{"compound": "Rb4SnPtBr12", "space_group": "P-3m1", "method": "PBEsol", "volume [Å³/atom]": 34.4}
{"compound": "monoclinic HfTiSe2Te2", "space_group": "P2/m", "method": "MACE-MPA-0 (machine-learned potential)", "remark": "without LO-TO splitting", "highest zone-center phonon [cm-1]": 227}
{"compound": "trigonal Zr2SeTe3", "space_group": "P3m1", "system": "using the Mo2SeTe3 cell parameters", "method": "rVV10", "density of states within about 0.4 eV of the Fermi level [states/eV per atom]": 0.889, "elastic constant C11 [GPa]": -17.16, "elastic constant C12 [GPa]": 88.36, "elastic constant C13 [GPa]": 60.03, "elastic constant C33 [GPa]": 103.1, "elastic constant C44 [GPa]": 11.47}
{"compound": "Ga2GeSiO7", "space_group": "Cm", "method": "r²SCAN+rVV10", "calculated band gap [eV]": 3.76}
{"compound": "orthorhombic Sr2SnZrO6", "space_group": "Pmm2", "system": "external pressure of 12 GPa", "method": "MACE-MPA-0 (machine-learned potential)", "remark": "doubtful", "volume [Å³/atom]": 13.3}
{"compound": "SrTaO2Se", "space_group": "P4/mmm", "method": "LDA", "volume [Å³/atom]": 16.7}
{"compound": "orthorhombic Mg3B5C", "space_group": "Amm2", "system": "(010) in-plane biaxial strain of +2.4%, no out-of-plane cell relaxation", "method": "PBE", "density of states within about 0.2 eV of the Fermi level [states/eV per atom]": 0.161, "energy relative to the unstrained cell [meV/atom]": 12.24, "mean in-plane stress, positive in tension [GPa]": 8.852}
{"compound": "2H-AlP", "method": "GFN1-xTB (tight binding)", "shear modulus (Hill average) [GPa]": 37.04, "Young's modulus (Hill average) [GPa]": 94.19, "elastic constant C11 [GPa]": 122.7, "elastic constant C12 [GPa]": 48.26, "elastic constant C13 [GPa]": 33.94, "elastic constant C33 [GPa]": 140.7}
{"compound": "monoclinic GaAl5P6", "space_group": "Cm", "system": "under biaxial strain of +2% in the (100) plane", "method": "LDA", "calculated band gap [eV]": 1.28}
{"compound": "tetragonal NbP", "space_group": "I41md", "measured": "C44 109 GPa (tetragonal non-centrosymmetric, single crystal, 77 K, ultrasound pulse-echo)", "method": "PBEsol", "elastic constant C44 [GPa]": 106.0, "Poisson's ratio (Hill average)": 0.265, "longitudinal speed of sound in a polycrystal [km/s]": 7.319, "transverse speed of sound in a polycrystal [km/s]": 4.136, "elastic Debye temperature [K]": 548.9}
{"compound": "Al6Se5S", "system": "freestanding sheet", "method": "PBEsol", "electron affinity [eV]": 3.97}
{"compound": "LaLuAl2O6", "space_group": "I-42m", "method": "PBEsol", "volume [Å³/atom]": 10.3}
{"compound": "W2SSe3", "space_group": "P-6m2", "method": "PBE+D3(BJ)", "formation energy [eV/atom]": -0.65}
{"compound": "cubic BaSrZrPbO6", "space_group": "F-43m", "method": "SevenNet-l3i5 (machine-learned potential)", "lowest optical phonon at the zone centre (negative if imaginary) [cm⁻¹]": -148.0}
{"compound": "trigonal TaSiC2", "space_group": "P3m1", "system": "under biaxial strain of +0.5% in the (10-10) plane", "method": "RPBE", "density of states within about 0.4 eV of the Fermi level [states/eV per atom]": 0.322}
{"compound": "rutile NiF2", "measured": "volume 11.11 Å³/atom (diffraction)", "method": "PBEsol", "remark": "doubtful", "volume [Å³/atom]": 10.7}
{"compound": "orthorhombic PdNiSi2", "space_group": "Pmn21", "method": "PBEsol", "longest distance from Si to its first shell of neighbours [Å]": 2.692}
{"compound": "rhombohedral Li2TaSbO6", "space_group": "R3", "system": "external pressure of 9 GPa", "method": "PBE", "change in volume [%]": -5.737}
{"compound": "cubic AuGa3", "space_group": "Pm-3n", "method": "optB88-vdW", "formation energy [eV/atom]": -0.03}
{"compound": "tetragonal CdInTeSe", "space_group": "P4/mmm", "system": "ε_[110] = +4.5%, uniaxial", "method": "PBEsol", "lattice constant a [Å]": 4.260, "lattice constant c [Å]": 5.783, "density [g/cm³]": 6.872, "mean distance to the nearest neighbour [Å]": 2.891, "shortest distance from In to its first shell of neighbours [Å]": 2.891, "longest distance from In to its first shell of neighbours [Å]": 3.091}
{"compound": "rhombohedral Gd2Ti6Fe8Ge3", "space_group": "R-3m", "method": "PBE+U", "lattice constant a [Å]": 9.201, "lattice constant c [Å]": 11.86}
{"compound": "PdZnAl", "space_group": "F-43m", "method": "PBE", "elastic constant C44 [GPa]": 2.23, "Poisson's ratio (Hill average)": 0.486, "longitudinal speed of sound in a polycrystal [km/s]": 4.037, "transverse speed of sound in a polycrystal [km/s]": 0.666, "elastic Debye temperature [K]": 87.38}
{"compound": "rock-salt BaO", "space_group": "Fm-3m", "measured": "band gap 4.2 eV (single crystal)", "method": "PBEsol", "calculated band gap [eV]": 1.86}
{"compound": "cubic perovskite PbSnO3", "space_group": "Pm-3m", "system": "-1% uniaxial strain along [001]", "method": "PBEsol", "electron effective mass [m_e]": 0.25}